Calculated properties

crystal  space group  case  theory  remark  result  experiment
V₂CuK₂O₈  P2₁  -  r2SCAN+U  the magnetic order is undecided  maximum magnetic moment on an individual atom 0.77 μ_B; magnetization 0.06 T; FM stabilisation energy against the most favourable competing order 0.0 meV per magnetic atom  -
CsK2  Fd-3m  -  GGA-PBEsol  -  ΔEf 0.00 eV atom⁻¹  -
ZnRu₃(001) surface  C2/m  -  learned potential, on a structure that it relaxed and DFT didn't  -  E_ads of CO (MLIP energy and geometry, no DFT relaxation) -0.08 eV  -
LiBaCdInSe4  I-4  -  r²SCAN  -  magnetic moment per atom 0.00 μB/atom  -
In₂Zr₂Na₂N(0001) surface  P3̄m1  -  r2SCAN+rVV10  -  surface energy 0.45 J/m²  -
KH₂S₃  P1  -  r2SCAN+rVV10  -  shear modulus G 4 GPa; tensile modulus 11 GPa  -
Gd3LuMgSi3O13  P63  -  r2SCAN+U, at the excited state's structure  -  energy depth of the 5d state of trivalent cerium below the conduction-band edge 0.68 eV  -
TiSrF₆  Fm3̄m  -  r²SCAN  -  magnetic moment per atom 0.00 μB/atom  -
Rb₂VP₂O₈  P1̄  element: Li  the filling of voids (a learned potential's choice of filling)  -  lithium uptake in atoms per formula unit 1  -
Cd₈HgAu₂La  I4₁/amd  -  r²SCAN  -  cell volume per atom 21.8 A^3/atom  -
PdK₈I₆(511) surface  Fm3̄m  -  r2SCAN+rVV10  -  surface energy 0.21 J/m²  -
BiO₄N  Aem2  spin polarization neglected  r2SCAN+rVV10  -  volumetric mass density 6.08 g/cm3; cohesive energy (E_coh) 3.89 eV atom⁻¹  BiO4N (phase not stated): density = 4.93 g/cm³ (298 K)
FeNi₂₃Zn₆O₃₀  Cm  -  r2SCAN+U, without spin-orbit coupling, averaged at 300 K, over all directions  or more  direction-averaged hole mass 50.00 m0  -
Co₂FeTi(111) surface  P4/mmm  -  r²SCAN  -  WF 4.48 eV  -
Hf₂O₃S  P2₁/c  -  r²SCAN  -  cell volume per atom 12.6 A^3/atom  -
ScWO4Cl  P4/nmm  -  r²SCAN  -  bulk modulus K 57 GPa  -
Zn₂Ni₈Sr₅NaSi₂  P3̄m1  -  r2SCAN+rVV10  -  cell volume per atom 21.8 A^3/atom  -
YBaGe  Pnma  -  r²SCAN  -  bulk modulus K 40 GPa  -
CaNb3O6  P6322  -  r²SCAN  -  shear modulus G 74 GPa; tensile modulus 188 GPa  -
MnN  P4/mmm  -  r²SCAN  -  shear modulus G 122 GPa; tensile modulus 300 GPa  -
ordered Mg₀.₇₅Zn₀.₂₅S  I4̄2m  -  HSEsol  -  magnetic moment per atom 0.00 μB/atom  -
α-SnS  Pnma  -  r2SCAN+rVV10  -  bulk modulus K 33 GPa  bulk modulus = 38.68 GPa (polycrystal, 97% dense, ultrasonic speeds)
Sm3Pd3Ga8  Immm  (001) surface  BEEF-vdW, on RPBE's structures  -  energy of adsorption Ead of hydrogen at the BEEF-vdW level -0.16 eV  -
V₂CuO₆(101) surface  P1̄  -  r2SCAN+U  -  surface energy 0.52 J/m²  -
TaY₃O₇(011) surface  Cmcm  -  r²SCAN  -  E_vac − E_VBM 6.08 eV  -
alpha-Mg₂C₃  -  -  r²SCAN  -  volumetric mass density 2.24 g/cm3; energy relative to competing phases 59 meV per atom; cohesive energy (E_coh) 5.19 eV atom⁻¹  density = 2.204 g/cm³ (X-ray)
Ti₆N₇(0001) surface  P3̄m1  -  RPBE  on (0001), O nearest to Ti, H to N  Ea(H₂O(g) dissociative adsorption, RPBE) 0.40 eV; RPBE transition-state energy for H₂O dissociation 0.40 eV  -
MgS2O3  Pnma  -  r²SCAN  -  volumetric mass density 2.63 g/cm3; energy relative to competing phases 187 meV per atom; cohesive energy (E_coh) 4.25 eV atom⁻¹  -
InCuI₂(001) surface  I4̄2d  -  r2SCAN+rVV10  perhaps lowered by a distortion  surface energy 0.20 J/m²  -
monoclinic ScOF  P21/c  -  HSE  -  calculated energy gap 6.40 eV  -
TaBi₃Na₄O₁₂  R3̄  -  r²SCAN  -  ΔEf -1.66 eV atom⁻¹  -
MgNdSi₂(112) surface  I4₁/amd  -  r²SCAN  -  surface energy 1.03 J/m²  -